{"formula": "SnSi7C8", "sg": "Pm", "xc": "HSE06@PBE", "theoretical minimum vertical band gap [eV]": 2.514}
{"formula": "tetragonal Hf2ZrTiO8", "sg": "I-42m, no. 121", "xc": "DFT (PBEsol)", "theoretical minimum vertical band gap [eV]": 3.529}
{"formula": "orthorhombic SnGeO4", "sg": "Cmmm, no. 65", "case": "(001) in-plane biaxial strain of +1%, no out-of-plane cell relaxation", "xc": "DFT (PBEsol)", "theoretical minimum vertical band gap [eV]": 0.732}
{"formula": "orthorhombic SnSi3", "sg": "Fmm2, no. 42", "xc": "B3LYP", "theoretical minimum vertical band gap [eV]": 1.446}
{"formula": "orthorhombic HfSnS4", "sg": "Pmmn, no. 59", "xc": "HSE06@PBE", "theoretical minimum vertical band gap [eV]": 1.761}
{"formula": "CsTlF3", "sg": "Fm-3m", "xc": "r2SCAN meta-GGA", "theoretical minimum vertical band gap [eV]": 2.987}
{"formula": "SnSe2", "case": "two-dimensional structure, constrained to the PtSe2 lattice", "xc": "HSE06 hybrid DFT", "theoretical minimum vertical band gap [eV]": 1.857}
{"formula": "orthorhombic MgGaAlO4", "sg": "Imma, no. 74", "xc": "DFT (PBEsol)", "theoretical minimum vertical band gap [eV]": 3.897}
{"formula": "wurtzite CuCl", "sg": "P63mc, no. 186", "case": "+0.8% [1-100] uniaxial strain", "xc": "DFT (PBE)", "theoretical minimum vertical band gap [eV]": 0.555, "experiment": "unstrained CuCl (F-43m): band gap 3.3 eV"}
{"formula": "orthorhombic BiOF", "sg": "Pbcm, no. 57", "xc": "DFT (PBEsol)", "theoretical minimum vertical band gap [eV]": 3.001, "experiment": "BiOF (P4/nmm): band gap 3.4 eV"}
{"formula": "NaCl-type NaI", "case": "(111) in-plane biaxial strain of +1%, no out-of-plane cell relaxation", "xc": "PBE0", "theoretical minimum vertical band gap [eV]": 5.360, "experiment": "unstrained NaI (Fm-3m): band gap 6.0 eV"}
{"formula": "triclinic Ga2Ge4O11", "sg": "P-1, no. 2", "xc": "r2SCAN+rVV10", "theoretical minimum vertical band gap [eV]": 2.583}